We ran SevenNet-0 (machine-learned potential) on FeGe2 in I4/mcm (+2.4% equibiaxial strain in (110)) (remark: without LO-TO splitting) and found that its highest optical phonon frequency at Γ is 167 1/cm.
When TiSiO4 in P2/c is calculated with r²SCAN (remark: without LO-TO splitting), the highest optical phonon frequency at Γ is 867 1/cm.
When SiC in P3m1 (+1.5% equibiaxial strain in (11-20)) is calculated with HSEsol (remark: without LO-TO splitting), the highest optical phonon frequency at Γ is 934 1/cm. Experiment gives unstrained SiC (3-layer polytype, F-43m) a highest zone-centre phonon of 795 cm⁻¹ (Raman).
When HfZr2Ag in P4/mmm is calculated with HSE06 (remark: without LO-TO splitting), the highest optical phonon frequency at Γ is 176 1/cm.